* cubic ordered Mg0.5Zn0.5Sc2S4 in F-43m, #216: r2SCAN mass density 2.948 g/cc, average nearest-neighbor distance 2.449 Å, unit-cell parameter a 10.58 Å, average nearest-neighbor distance around Mg (CN = 4) 2.427 Å, average nearest-neighbor distance around Zn (CN = 4) 2.375 Å
* K2Au2GeSe4 in Fddd, (001) surface, 11.8 Å film: HSE06@PBE theoretical minimum vertical band gap 2.497 eV
* orthorhombic Al5GaP6 in C222, #21, neutral P interstitial (P(i)), 24-atom simulation cell: PW91 (remark: doubtful) theoretical widest gap in the density of states around EF 0.284 eV
* monoclinic Nb2Ta4CN2 in C2, #5: r2SCAN enthalpy of formation -0.9 eV/atom
* orthorhombic MoTiN in Imma, #74, (110) slab, 5.9 Å thick layer: PBEsol electron work function 3.5 eV
* trigonal TaZr2C3 in P-3m1, #164, (10-10) slab, 8.4 Å thick layer: r2SCAN E_surf 3.5 J m-2
* CdZnS2 in P-4m2, In substituting for Cd, under -1.5% of biaxial strain in the (001) plane, 1 in 8: MACE-MPA-0 (machine-learned potential) ΔE_sub 0.5 eV
* LuN, (001)-cut slab, ~10 Å thick, outermost Lu replaced by Sc: PBE ionisation energy 3.9 eV
* luzonite-type In0.25Ga0.75N: PBE Voigt–Reuss–Hill shear modulus 84.95 GPa, Young's modulus E in the Hill approximation 215.5 GPa, ΔE_mix vs. F-43m GaN and F-43m InN 42.25 meV atom⁻¹, Poisson's ratio (Hill) 0.269, empirical Vickers hardness estimate 12.83 GPa, polycrystalline P-wave velocity 6.593 km s⁻¹
* cubic Ag2O in Pn-3m, #224: PBEsol cell volume per atom 17 A^3/atom; vs measured: volume = 17.98 Å³/atom (diffraction)
* Pt2SSe3 in P3m1, I substituting for Se (site 3 of 3), 16.7% I: PBE+rVV10L near-Fermi-level density of states (DOS, window half-width ≈ 0.4 eV) 0.355 states/eV per atom
* hcp Pb in P63/mmc, (0001) surface, 14.6 Å film: PBEsol E_surf 0.4 J m-2; vs measured: Pb (Fm-3m): mean surface energy = 0.56 J/m² (generally measured just below melting point)
* trigonal MoW2TaSe8 in P3m1, #156: PBEsol near-Fermi-level density of states (DOS, window half-width ≈ 0.4 eV) 0.202 states/eV per atom
* tetragonal Ni4ZrAs2 in P42/mnm, #136, (001) slab, 3.7 Å thick layer: SevenNet-0 (machine-learned potential) E_surf 1.6 J m-2
* monoclinic SnHf2S6 in C2/m, #12, nanosheet, 2-layer: HSE06@PBE ionisation energy 7.1 eV
* orthorhombic Pd2CoHf3Ge3 in Amm2, #38, (010) slab, 17.7 Å thick layer: PBE near-Fermi-level density of states (DOS, window half-width ≈ 0.2 eV) 0.531 states/eV per atom
* tetragonal Sr4Pd8As4BiSbP2 in I4mm, #107: PBEsol (remark: doubtful: it includes the strain energy of another functional's geometry) ΔE_mix vs. P4mm Sr2Pd4As2SbP and P4mm Sr2Pd4As2BiP 1.213 meV atom⁻¹
* rhombohedral Al4Cd in R-3m, #166, neutral Al vacancy (V(Al)) (next to 9 Al and 3 Cd), 35-atom simulation cell: PBEsol mean outward relaxation of the nearest neighbours around the defect -0.072 Å, max. displacement of host atoms 0.246 Å
* 1T-TaS2 in P-3m1, sheet, 1 layer: rev-vdW-DF2 electron work function 5.3 eV; vs measured: TaS2 (P-3m1): work function = 5.2 eV
* SnSi2CGe2 in P3m1, Sb substituting for Ge (next to 3 Si and 1 Sn), 1 in 8: SevenNet-0+D3(BJ) (machine-learned potential) ΔE_sub 0.5 eV
* HfZr3Si4S4 in I4mm, N substituting for S (next to 5 Zr), 1 in 8: PBEsol (remark: doubtful) ΔE_sub 1.8 eV
* Hg2SSe in P3m1, Al substituting for Hg (site 3 of 6), 1 in 18: PBEsol ΔE_sub -1.6 eV
* monoclinic GeHf2N4 in P21/m, #11: PBEsol cell volume per atom 14 A^3/atom
* InGaS2 in R3m: LDA enthalpy of formation -0.6 eV/atom